Simulation summary

magnesium silicon arsenide [Pna2<sub>1</sub>]
functional: hybrid DFT (HSE06)
theoretical smallest direct gap: 2.306 eV
experiment: MgSiAs2 (I-42d): band gap = 1.83 eV